We ran OFR2 on TiNi$_2$Si$_6$ (space group P$\bar{3}$m1) and found that its density of electronic states g(E) within roughly 0.2 eV on either side of the Fermi level is 0.390 states/eV per atom. As measured, YBa2Cu3O6 (P4/mmm) has a volume of 14.75 Å³/atom (diffraction). We ran DFT (PBEsol) on tetragonal YBa$_2$Cu$_3$O$_6$ and found that its atomic volume is 14 Å³/atom. When Y$_4$Zn$_3$In (space group R$\bar{3}$m) (+2% (11$\bar{2}$0) biaxial strain) is calculated with r2SCAN meta-GGA, the computed band-gap energy is 0.0 eV. We ran PET-OMat-S (machine-learned potential) on Ta2Co3NiSi4 (space group P-4m2) and found that its atomic volume is 13 Å³/atom. When Ti$_4$AgAl$_5$ (space group P4/mmm) is calculated with MS1, the computed band-gap energy is 0.0 eV. When Na$_2$PtC$_6$N$_6$ (space group P$\bar{3}$1m) is calculated with HSE06 hybrid DFT (remark: doubtful), the m$_e$* is 3.34 m_e. When Ti$_2$Ru$_6$C (space group Fm$\bar{3}$m) is calculated with DFT (PBEsol), the computed band-gap energy is 0.0 eV. We ran HSE06 hybrid DFT on HgZnTe2 (space group P63mc) and found that its computed band-gap energy is 0.6 eV. When Sn5SiC4 (space group R3m) (at 8 GPa) is calculated with r2SCAN meta-GGA (remark: doubtful: the k-mesh, or the interpolation on it, may be too coarse), the density of electronic states g(E) within roughly 0.2 eV on either side of the Fermi level is 0.310 states/eV per atom. When BaFeCoP2O8 (space group R3) is calculated with DFT (PBEsol) (remark: doubtful), the m$_e$* is 3.60 m_e. We ran DFT (PBEsol) on YBiO3 (space group P-3m1) and found that its harmonic mean of the directional hole effective masses is 0.921 m_e. When LaAuZn (space group Pnma) is calculated with DFT (PBEsol), the density of electronic states g(E) within roughly 0.4 eV on either side of the Fermi level is 0.683 states/eV per atom, the Voigt–Reuss–Hill shear modulus is 25.76 GPa, the Hill-averaged Young's modulus is 69.82 GPa, the maximum phonon frequency at Γ (simulation cell) is 176.3 cm^-1, the ν$_{VRH}$ is 0.355 and the speed of sound (longitudinal, polycrystalline) is 3.360 km/s. As measured, Ga2O3 (β, C2/m) has a smallest direct gap of 4.9 eV (ARPES). When Ga$_2$O$_3$ (space group P6$_3$/mmc) is calculated with DFT (PBEsol), the computed smallest direct gap is 2.089 eV. We ran DFT (PBEsol) on C$_3$H$_{12}$InN (space group R3m) and found that its m$_e$* is 1.74 m_e. We ran SevenNet-0 (machine-learned potential) on EuCuAs (space group P-62m) and found that its energy difference ΔE with respect to the I41md phase is 124.9 meV atom⁻¹. When MgAl$_2$Se$_2$Te$_2$ (space group C2) is calculated with r2SCAN meta-GGA, the Voigt–Reuss–Hill shear modulus is 19.03 GPa, the Hill-averaged Young's modulus is 48.24 GPa, the ν$_{VRH}$ is 0.267, the speed of sound (longitudinal, polycrystalline) is 3.872 km/s and the transverse wave speed c$_T$ in a polycrystalline solid is 2.182 km/s. We ran DFT (PBEsol) on PAt$_3$ (space group R$\bar{3}$) (-0.75% (0001) biaxial strain) and found that its computed band-gap energy is 1.2 eV. We ran HSE06 hybrid DFT on W$_3$TiC$_2$Ge$_2$ (space group P3m1) and found that its computed band-gap energy is 0.0 eV. When NbTeSe (space group P$\bar{3}$m1) is calculated with r²SCAN+D3(BJ), the crystallographic density D$_x$ is 6.779 g/cm³, the nearest-neighbor distance averaged over all atoms is 2.682 Å, the unit-cell edge length a is 3.579 Å, the c lattice constant is 26.46 Å and the mean Nb-site bond distance (CN = 6) is 2.699 Å. When WTeO$_6$ (space group P6/mmm) (+2.4% (11$\bar{2}$0) biaxial strain) is calculated with DFT (PBEsol), the E$_{strained}$ − E$_{unstrained}$ is 20.76 meV atom⁻¹ and the mean in-plane stress (negative in compression) is 9.415 GPa. We ran PBEsol+DMFT on CrGa2TeO8 (space group Cmmm, orthorhombic) and found that its largest lasting magnetic moment of any d shell in the paramagnetic regime is 2.034 μ_B and its instantaneous d-shell moment (maximum over sites) is 2.365 μ_B. When Ti$_2$NbSb (space group Ama2) is calculated with HSE06 hybrid DFT, the density of electronic states g(E) within roughly 0.2 eV on either side of the Fermi level is 0.863 states/eV per atom. We ran r2SCAN meta-GGA on ordered MgS$_{0.25}$Se$_{0.5}$Te$_{0.25}$ (space group C222) (ε_[001] = -0.8%, uniaxial) and found that its maximum first-shell bond length around sulfur is 2.474 Å and its strain averaged over the two transverse directions is 0.327 %. We ran HSE06 hybrid DFT on Ti$_3$PtAu$_2$ (space group P4/mmm) and found that its atomic volume is 17 Å³/atom.